DFT results

Q: What does r²SCAN give for Hf3B2N (P-3m1, #164) (uniaxial [0001] strain of +1.2%)?
A: The a-axis lattice constant is 3.303 angstrom, the c lattice constant is 8.376 angstrom, the density is 11.98 g/cc, the nearest-neighbor distance averaged over all atoms is 2.353 angstrom, the min. B–1NN distance is 2.380 angstrom and the first-shell B bond distance (max.) is 2.384 angstrom.

Task: estimate the HSE06+D3 result for ScInTe3 (Cmc21, #36).
Answer: a-axis lattice constant 4.290 angstrom, cell parameter along the b axis 22.05 angstrom, c lattice constant 7.050 angstrom, density 5.404 g/cc, nearest-neighbor distance averaged over all atoms 2.801 angstrom and min. Te–1NN distance 2.736 angstrom

Q: What does r2SCAN+D3(BJ) give for TiTeSe2 (Pm, #6) (uniaxial [100] strain of +1.2%)?
A: The a-axis lattice constant is 5.561 angstrom, the cell parameter along the b axis is 3.565 angstrom, the c lattice constant is 9.520 angstrom, the density is 5.937 g/cc, the nearest-neighbor distance averaged over all atoms is 2.573 angstrom and the min. Ti–1NN distance is 2.587 angstrom.

Task: estimate the r2SCAN+rVV10 result for Ge3Sc2Se3Te3 (R3m, #160) ((0001) in-plane biaxial strain of +3.6%).
Answer: a-axis lattice constant 4.077 angstrom, c lattice constant 63.19 angstrom, density 5.081 g/cc, nearest-neighbor distance averaged over all atoms 2.750 angstrom, min. Te–1NN distance 2.763 angstrom and first-shell Te bond distance (max.) 2.784 angstrom

Task: estimate the r²SCAN result for BaBi2O6 (P-31m) (at 7.5 GPa).
Answer: a-axis lattice constant 5.554 angstrom, c lattice constant 5.393 angstrom, density 7.506 g/cc, nearest-neighbor distance averaged over all atoms 2.153 angstrom and average distance from the Ba site to its 6 nearest neighbors 2.613 angstrom
Experiment gives BaBi2O6 (P-31m) at ambient pressure a = 5.575, c = 5.738 Å (synchrotron powder XRD).

Q: What does r²SCAN give for CV2 (P-3m1, #164) ((11-20) in-plane biaxial strain of +1%)?
A: The a-axis lattice constant is 2.895 angstrom, the c lattice constant is 4.546 angstrom, the density is 5.776 g/cc, the nearest-neighbor distance averaged over all atoms is 2.019 angstrom, the min. C–1NN distance is 2.019 angstrom and the first-shell C bond distance (max.) is 2.034 angstrom.
In experiments on unstrained CV2 (Mo2C type, P-3m1), a = 2.9, c = 4.587 Å and the density is 5.75 g/cm³ (x-ray).

Task: estimate the r²SCAN result for Co5Ni2Si2Ge2 (P3m1, #156).
Answer: a-axis lattice constant 3.863 angstrom, c lattice constant 9.936 angstrom, density 7.934 g/cc and nearest-neighbor distance averaged over all atoms 2.319 angstrom

Task: estimate the r²SCAN result for Ti3Si4C7 (R3m, #160).
Answer: a-axis lattice constant 3.165 angstrom, c lattice constant 55.66 angstrom, density 3.507 g/cc and nearest-neighbor distance averaged over all atoms 1.927 angstrom